CoAs3 (Im-3): theory against experiment

Volume: calculated: a learned potential, on a structure that the potential relaxed and DFT didn't, by a learned potential, on a structure that it relaxed and DFT didn't 17.08 Å³/atom | experiment: 17.26 Å³/atom (diffraction); 17.20 Å³/atom (diffraction)